1. Ru3HoC in Pm-3m: DFT-r2SCAN formation energy -0.3 eV/atom
2. PdK2As2 in Cmcm: DFT-r2SCAN formation energy -0.6 eV/atom
3. Be3Ni2Zr in P6/mmm: r2SCAN+rVV10 formation energy -0.4 eV/atom
4. Hf2NbIn in Cmcm: r2SCAN+rVV10 formation energy -0.2 eV/atom
5. Pb3CaTe4 in Cmmm: r2SCAN+rVV10 formation energy -0.8 eV/atom
6. Zr3Te4S2 in C2/m: rev-vdW-DF2 formation energy -1.1 eV/atom
7. LaPbCsF6 in P3: PBE0 formation energy -3.4 eV/atom
8. Ga2InTe3 in C2/m: r2SCAN+rVV10 formation energy -0.3 eV/atom
9. NaGe2N3 in Cmc21: DFT-HSE06 formation energy -0.2 eV/atom
10. MoVB2 in Amm2: DFT-r2SCAN formation energy -0.7 eV/atom
11. clinopyroxene CoCaGe2O6: r2SCAN+U formation energy -2.2 eV/atom
12. beta-Zr2N2S: r2SCANh formation energy -2.0 eV/atom
13. Cs2Se5 in P212121: r2SCAN+rVV10 formation energy -0.8 eV/atom
14. AlZr3 in P63/mmc: DFT-r2SCAN formation energy -0.3 eV/atom
15. monoclinic silver carbonate: DFT-HSE06 formation energy -0.8 eV/atom; vs observed: formation enthalpy = -505.8 kJ/mol, or -0.8737 eV/atom (powder, 298 K, standard thermochemical value)
16. Lu2Ge2O7 (lutetium pyrogermanate) in C2/m: DFT-HSE06 formation energy -2.7 eV/atom
17. Os2La5O12 in C2/m: DFT-HSE06 formation energy -2.7 eV/atom
18. V6Sr8O19 in C2: r2SCAN+U formation energy -2.9 eV/atom
19. TiS5 in Cmcm: rev-vdW-DF2 formation energy -0.7 eV/atom
20. Nb12Na3O31 in Pm: DFT-r2SCAN formation energy -2.8 eV/atom
21. CdNi4Yb in F-43m: DFT-r2SCAN formation energy -0.2 eV/atom
22. Bi3S4 in R-3m: optB86b-vdW formation energy -0.3 eV/atom
23. Zn3Au6Sr2 in R-3c: DFT-r2SCAN formation energy -0.6 eV/atom
24. SnTe2 (tin ditelluride) in P-3m1: r2SCAN+rVV10 formation energy -0.1 eV/atom
25. Ba5Nb4O15 in P-3m1: r2SCANh formation energy -3.2 eV/atom
26. breithauptite (nickel antimonide) in P63/mmc: DFT-r2SCAN formation energy -0.3 eV/atom; vs observed: formation enthalpy = -66.2 kJ/mol (γ)
27. GaInZnSe4 in I-4: r2SCANh formation energy -0.8 eV/atom
28. VTi2O5 in Cmcm: r2SCAN+U formation energy -3.0 eV/atom
29. Hf4InN3 in R3m: DFT-r2SCAN formation energy -1.5 eV/atom
30. Ni2MnTi3As6O24 in R3: r2SCAN+U formation energy -1.9 eV/atom
31. Cu2SiTe2S in Imm2: DFT-r2SCAN formation energy -0.2 eV/atom
32. LiInS2 in Pna21: r2SCAN+rVV10 formation energy -1.1 eV/atom